Calculated properties

Compound; Symmetry; Case; lab value; Functional; Remark; Result
As1 Bi1 Mg1 O4; Cm; -; -; DFT-r2SCAN; -; "average high-frequency dielectric constant 4.404; orientationally averaged refractive index in the long-wavelength limit 2.099"
KAlSbH; R3m; -; -; DFT-r2SCAN; -; hole effective mass (harmonic mean over directions) 0.279 m₀
Ti2W3C2N3; P-6m2; -; -; DFT-PBEsol; doubtful; phonon resistivity ρ_ph parallel to c at T = 300 K 294.1 μΩ cm
TiSe; P-6m2; -; -; r²SCAN+rVV10; -; computed bandgap energy 0.00 eV
MgTeO4; I-4; -; -; HSEsol; doubtful; hole effective mass (harmonic mean over directions) 7.565 m₀
As1 Ga4 N3; P-43m; -; -; DFT-PBEsol; -; cell volume per atom 13.8 A^3/atom
Ga1 N1; R3m; (0001) plane strained biaxially by -1.6%; -; DFT-r2SCAN; -; out-of-plane strain ε_⊥ for the (0001) orientation 0.728 %
BaCd2Ge2; Fmmm; -; -; BEEF-vdW; -; mean density of states in a window of roughly ±0.4 eV centred on E_F 0.350 states/eV per atom
ordered Sc0.875In0.125N; P4/mmm; -; -; PET-OMAD-S (machine-learned potential); -; "elastic tensor component C44 143.5 GPa; ν (Hill average) 0.202; longitudinal wave velocity of the polycrystalline aggregate 8.850 km/s; polycrystalline shear wave velocity 5.408 km/s; θ_D from the mean sound velocity 791.5 K"
ordered Cs0.5K0.5F; R-3m; cell parameters taken from RbKF2; -; rSCAN; -; computed minimum vertical band gap 6.655 eV
Hf1 N6 Nb5; P-6m2; -; -; DFT-PBEsol; -; cell volume per atom 10.6 A^3/atom
Mo3 Pt1 Rh2; P3m1; -; -; MS2; -; computed bandgap energy 0.00 eV
CaRhGa3; I4mm; -; -; DFT-r2SCAN; -; formation energy from the elements -0.59 eV atom⁻¹
TaRu4CN4; P3m1; -; -; rSCAN; -; mean density of states in a window of roughly ±0.2 eV centred on E_F 0.783 states/eV per atom
Ag2 Be1 S4 Ti1; I-42m; -; -; DFT-HSE06; -; computed bandgap energy 1.95 eV
ordered In0.25Al0.75P0.5Sb0.5; P3m1; -; -; HISS; -; computed bandgap energy 1.31 eV
Al1 Ni1 Ru1 Zr1; F-43m; -; -; DFT-PBEsol; -; K_0 185 GPa
In1 Sb1 Sn1; P3m1; uniaxially strained by +1.5% along [0001]; -; DFT-PBEsol; -; cell volume per atom 28.5 A^3/atom
Co2 Ni1 Pd1; P4mm; -; -; HLE17; -; magnetic moment 1.08 Bohr magnetons per atom
Hf1 Sn1 Ti2; Cmcm; -; -; HSE03; -; mean density of states in a window of roughly ±0.2 eV centred on E_F 0.426 states/eV per atom
ordered AlSI0.5Br0.5; Cm; -; -; r²SCAN+D3(BJ); doubtful; conduction-band effective mass 0.56 m₀
Sr3CaSb8; Cm; -; -; DFT-PBEsol; -; "mean interatomic distance between strontium and its 10 nearest neighbouring atoms 3.438 Å; mean interatomic distance between calcium and its 10 nearest neighbouring atoms 3.393 Å"
rutile SnO2; -; uniaxially strained by -1.5% along [110]; unstrained SnO2 (P42/mnm): volume = 11.92 Å³/atom (diffraction); rigid-ion Morse (force field); -; cell volume per atom 11.9 A^3/atom
Rb3AuI2; Immm; -; -; DFT-PBEsol; -; "polycrystalline shear wave velocity 1.106 km/s; θ_D from the mean sound velocity 102.5 K"
AuNCO; Cmcm; -; -; rev-vdW-DF2; -; lowest zone-centre optic mode frequency (negative when imaginary) 25.99 cm⁻¹
C1 Cu1 Nb2 S2; P3m1; -1.5% biaxial (11-20) strain at constant perpendicular cell length; -; TM; -; mean density of states in a window of roughly ±0.2 eV centred on E_F 0.261 states/eV per atom
half-Heusler TiPtGe; -; -; -; PET-OMat-S+D3(BJ) (machine-learned potential); -; cell volume per atom 17.4 A^3/atom
Ag1 Cu1 Ni2 O4; P-6m2; -; -; optB88-vdW; doubtful: it includes the strain energy of another functional's geometry; formation energy from the elements -0.86 eV atom⁻¹
Bi2GaO4F; C2/m; -; -; B1WC; -; computed bandgap energy 3.38 eV
Ga2SbSe; R-3m; -; -; mBEEF; -; "mean density of states in a window of roughly ±0.2 eV centred on E_F 0.360 states/eV per atom; average band velocity magnitude at E_F 10.19 10⁵ m/s"
Al1 Ga1 Mg1 O4; R3m; cell parameters taken from MgInAlO4; -; DFT-HSE06; -; computed bandgap energy 3.92 eV
ordered Mg0.5Zn0.5O; P-6m2; (10-10) plane strained biaxially by +3%; -; PET-OMat-S+D3(BJ) (machine-learned potential); -; "strain energy 9.960 meV per atom; mean biaxial stress (tension positive) 4.608 GPa"